First-principles data

At the TM level, Zr$_2$RuSi$_2$ (No. 71) shows an average volume per atom of 16.5 Å³ per atom.
According to r²SCAN+D3(BJ), C$_4$F$_{12}$P$_2$ (No. 2) (pressurized to 1.5 GPa) has a minimum optical phonon frequency ω$_{min}$ at the Γ point (imaginary modes negative) of 29.72 cm^-1.
According to HSE06, ZnO (No. 156) (+1.2% isotropic strain within the (0001) plane) has a (0001) out-of-plane strain of -1.003 %.
At the HSE06 level, spinel Ni$_2$GeO$_4$ (pressurized to 4 GPa) shows a maximum spin magnetic moment on a single atom of 1.735 Bohr magnetons. Experiment gives Ni2GeO4 (spinel, Fd-3m) at ambient pressure an ordered moment of 2.2 μB (for Ni, neutron diffraction).
At the HSE06 level, Na2LiRhCl6 (R3) shows a unit cell dimension a of 6.475 Å, a unit-cell edge length c of 20.04 Å, a calculated density of 2.523 g/cm3 and an average nearest-neighbour interatomic distance of 2.455 Å.
At the PBEsol level, BiInSb$_2$Te$_6$ (No. 44) shows an average volume per atom of 31.2 Å³ per atom.
According to PBEsol, TaW$_4$ (No. 87) has a minimum optical phonon frequency ω$_{min}$ at the Γ point (imaginary modes negative) of 148.8 cm^-1.
At the r²SCAN+SOC level, LuSc$_2$S$_4$ (No. 12) (remark: doubtful: it includes the strain energy of another functional's geometry) shows an enthalpy of formation of -2.28 eV atom⁻¹.
At the mBEEF level, MoSnS$_3$Se (No. 12) (remark: doubtful: it includes the strain energy of another functional's geometry) shows an enthalpy of formation of -0.35 eV atom⁻¹.
According to r²SCAN+rVV10, SiC (No. 187) (+1% axial strain along [11$\bar{2}$0] at fixed cross-section) has an energy relative to the unstrained structure of 2.329 meV/atom and a uniaxial stress (+ tensile, − compressive) of 5.327 GPa.
According to PET-OMat-S (machine-learned potential), La2Ni2AlSi (P4mm) has a minimum optical phonon frequency ω$_{min}$ at the Γ point (imaginary modes negative) of 65.89 cm^-1.
According to PBEsol, AgCu$_2$InSe$_4$ (No. 121) has an average volume per atom of 23.1 Å³ per atom.
According to SCAN, HfPdGe$_2$ (No. 123) has an electronic density of states near the Fermi level (within about 0.2 eV) of 0.498 states/eV per atom and an average v$_F$ of 6.106 10⁵ m/s.
According to WC, ThSiSe (No. 139) has a theoretical energy band gap of 0.00 eV.
According to PET-OMAD-S+D3(BJ) (machine-learned potential), ordered K$_{0.5}$Na$_{0.5}$ZnP (No. 164) has an enthalpy of formation of -0.42 eV atom⁻¹.
According to HSE06, InTlBi$_2$ (No. 122) has an electronic density of states near the Fermi level (within about 0.2 eV) of 0.082 states/eV per atom.
At the GW (G0W0 from HSE06) level, chalcopyrite AgGaSe$_2$ (+0.8% [110] uniaxial strain) shows a theoretical minimum direct band gap of 1.688 eV. In experiments on unstrained AgGaSe2 (chalcopyrite, I-42d), the band gap is 1.83 eV (300 K).
At the PBEsol level, AlAsO$_4$ (No. 63) shows a bulk modulus B$_0$ of 110 GPa. When AlAsO4 (low-quartz type, P3121) is measured, the bulk modulus is 36 GPa (single crystal, single-crystal X-ray diffraction in diamond-anvil cell).
According to HSE06, K3TaSe3S (Cm) has an avg. NN distance at the K site (4 neighbors) of 3.378 Å.
According to PET-OMAD-S (machine-learned potential), Mg$_2$CuInSe$_4$ (No. 121) has a minimum optical phonon frequency ω$_{min}$ at the Γ point (imaginary modes negative) of 60.50 cm^-1, a κ$_l$,avg (300 K) of 5.502 W/m-K, a κ$_L$ (⊥ c, 300 K) of 5.867 W/m-K, a κ$_{ph}$ ∥ c at 300 K of 4.771 W/m-K and a mean κ$_{lat}$ of the monoisotopic crystal at T = 300 K of 5.590 W/m-K.
According to PBEsol, CoSb$_3$ skutterudite (pressurized to 0.5 GPa) has an average volume per atom of 22.6 Å³ per atom. When CoSb3 (Im-3) at ambient pressure is measured, the volume is 23.05 Å³/atom (diffraction).
At the PBEsol level, SrMn2Bi2 (I4/mmm) (at 0.5 GPa) (remark: doubtful: the gap is so narrow that the bands may be crossed or inverted) shows a theoretical minimum direct band gap of 0.389 eV.
According to HSE12, L12 Ni3Sn (Pm-3m) has an electronic density of states near the Fermi level (within about 0.2 eV) of 0.284 states/eV per atom and an average v$_F$ of 3.120 10⁵ m/s.
According to r2SCAN, TiSiS$_4$ (No. 141) has a theoretical energy band gap of 1.00 eV.
According to r2SCAN, In$_2$GaPSb$_2$ (No. 115) has an enthalpy of formation of -0.25 eV atom⁻¹.
According to LDA, AsCu$_3$ (No. 221) (pressurized to 3 GPa) (remark: doubtful) has an average v$_F$ of 9.694 10⁵ m/s.
At the r2SCAN level, Sc2Au3Ag (P4mm) shows a minimum optical phonon frequency ω$_{min}$ at the Γ point (imaginary modes negative) of 67.80 cm^-1.
According to PBEsol, RbScIn$_2$Cl$_6$ (No. 146) has a bulk modulus B$_0$ of 15 GPa.
According to HSE06+D3(BJ), ordered SnS$_{1.5}$Se$_{0.5}$ (No. 12) has an enthalpy of formation of -0.57 eV atom⁻¹.
According to PBEsol on HSE06 bands + SOC, AlBP$_2$ (No. 156) (-2% [11$\bar{2}$0] uniaxial strain) (remark: doubtful) has a mean electron mobility transverse to the applied stress at 300 K of 908.6 cm²/Vs.
At the PBEsol+DMFT level, YRuO$_3$ (No. 62) (+1.6% isotropic strain within the (010) plane) shows a largest long-lived d-shell local moment in the paramagnetic state of 0.793 Bohr magnetons, a largest instantaneous d-shell magnetic moment of 1.417 Bohr magnetons and a quasiparticle mass enhancement 1/Z of 3.187.
According to rev-vdW-DF2, AuSn$_2$Sb (No. 160) has an electronic density of states near the Fermi level (within about 0.2 eV) of 0.522 states/eV per atom and an average v$_F$ of 8.168 10⁵ m/s.